Computed values

BiCa₄As (I4mm), at 1.5 GPa / GGA-PBEsol / volume 28.3 Å³ per atom
LiAgH2O2 (Pma2), at 6 GPa / DFT-LDA / volume 7.6 Å³ per atom
ordered Hf₀.₇₅Zr₀.₂₅N (Cmmm) / r2SCAN+D3(BJ)-ATM / volume 11.6 Å³ per atom
TiAl (titanium aluminide) (P4/nmm) / WC / volume 16.1 Å³ per atom
Co₂PI (P6̄m2), at 10 GPa / GGA-PBE / volume 14.7 Å³ per atom
SnKClI₂ (P4/mmm), at 4 GPa / PET-OMAD-S (machine-learned potential) / volume 35.0 Å³ per atom
YAlO₃ (yttrium orthoaluminate) (R3̄c), -3.6% uniaxial strain along [0001] / DFT-LDA / volume 9.5 Å³ per atom [experiment: unstrained YAlO3 (P63/mmc): volume 12.34 Å³/atom (diffraction)]
SI₂ (sulfur diiodide) (P4₂/mnm) / rev-vdW-DF2 / volume 37.0 Å³ per atom
CrKH₃ (Pm3̄m) / r²SCAN / volume 11.7 Å³ per atom
cubic LAO, -0.75% biaxial strain in the (001) plane / PET-MAD-S 1.6 (machine-learned potential) / volume 10.7 Å³ per atom [experiment: unstrained LaAlO3 (Pm-3m): volume 11.08 Å³/atom (diffraction)]
PbTiBa₂O₆ (Amm2) / GGA-PBEsol / volume 14.5 Å³ per atom
PdPt3Ge4 (Pm) / GGA-PBE / volume 17.0 Å³ per atom
Mo₃W₄ (Fmmm), +0.5% biaxial strain in the (001) plane / EAM (force field) / volume 15.9 Å³ per atom
Co₄RuSi₁₀ (C2/m), at 8 GPa / WC / volume 12.5 Å³ per atom
In3Ga2PAs4 (R3m) / PET-OMat-S (machine-learned potential) / volume 26.7 Å³ per atom
2H-tungsten telluride / rev-vdW-DF2 / volume 25.5 Å³ per atom